First-principles data

monoclinic WO2 in #14; DFT (r2SCAN); heat of formation: -2.1 eV per atom; vs experimental value: formation enthalpy -2.037 eV/atom (298 K, Kubaschewski thermochemical tables)
Pd4GaGe in Pnma, (114) surface; DFT (r2SCAN); surface formation energy: 1.3 J/m^2
rhombohedral Ga10ZnO16 in #160; DFT (r2SCAN); shear modulus: 81 GPa; Young modulus: 212 GPa
monoclinic Cr3Mn2O12 in #14; a learned potential, on slabs that it relaxed and DFT didn't; Wulff-averaged surface energy from slabs optimized by a machine learning interatomic potential without DFT relaxation: 0.43 J/m^2; surface area share of the dominant form in the equilibrium morphology (slabs relaxed by ML potential, not DFT): 31 %; flatness of the equilibrium crystal shape from slabs relaxed with a machine-learning potential rather than DFT: 1.16; Wulff shape elongation (MLIP-relaxed slabs, no DFT relaxation): 1.27; sphericity of the equilibrium crystal shape from slabs relaxed with a machine-learning potential rather than DFT: 0.87